DFT results

## Cd5OTe4 (I-4m2)
DFT-LDA results
remark: doubtful: it includes the strain energy of another functional's geometry
formation energy: -0.43 eV/atom

## hexagonal Nb$_{4}$GePN$_{2}$ (P$\bar{6}$m2)
WC results
volume: 13.6 Å3/atom

## BeCdSn2SbAs3 (Cm)
DFT (PBEsol) results
arithmetic mean of the Voigt and Reuss shear moduli: 29.21 GPa
E$_{VRH}$: 74.87 GPa
frequency of the highest optical mode at Γ in the computed cell: 491.6 1/cm
mixing energy relative to BeCdSn$_{2}$As$_{4}$ and BeCdSn$_{2}$Sb$_{4}$ in the I$\bar{4}$2m structure: 11.13 meV/atom
polycrystalline Poisson's ratio ν (Hill average): 0.281
longitudinal acoustic velocity (polycrystalline average): 4.135 km s⁻¹

## trigonal TaVN$_{2}$ (P321)
PET-OMAD-S (machine-learned potential) results
stiffness matrix element C44: 186.5 GPa
polycrystalline Poisson's ratio ν (Hill average): 0.262
longitudinal acoustic velocity (polycrystalline average): 7.029 km s⁻¹
transverse sound velocity v$_{t}$ of the polycrystalline aggregate: 3.993 km s⁻¹
Debye temperature from elastic constants: 607.9 K

## cubic TaCo$_{2}$In (Fm$\bar{3}$m), using the TaRu$_{2}$In cell parameters
HSE06 hybrid DFT results
magnetic moment: 0.62 μB/atom

## Ba4AsP11 (P1)
r2SCAN meta-GGA results
electron effective mass: 0.72 mₑ

## tetragonal Pt$_{2}$CdGa (P4/mmm)
DFT (PBEsol) results
remark: without LO-TO splitting
highest-frequency Γ mode without LO–TO splitting: 216 1/cm

## tetragonal Fe$_{2}$B (I4/mcm)
WC results
remark: doubtful: it includes the strain energy of another functional's geometry
formation energy: -0.33 eV/atom
experiment: formation enthalpy = -66.9 kJ/mol (at 298 K)